Task: estimate the MN12-SX result for LiYI4 [C2/m].
Answer: computed band gap 2.1 eV

Task: estimate the GGA-PBEsol result for wurtzite MgTe.
Answer: volume per atom 33 Å^3/atom
When MgTe (P63mc) is measured, the volume is 32.42 Å³/atom (diffraction).

Task: estimate the r²SCAN result for ordered Ba0.5Ca0.5Mn2Bi2 [Pm, monoclinic] (remark: not the ground state).
Answer: volume per atom 28 Å^3/atom

Task: estimate the M06-SX result for HgMn2GeO6 [R3, rhombohedral].
Answer: largest atomic spin magnetic moment 4.598 Bohr magnetons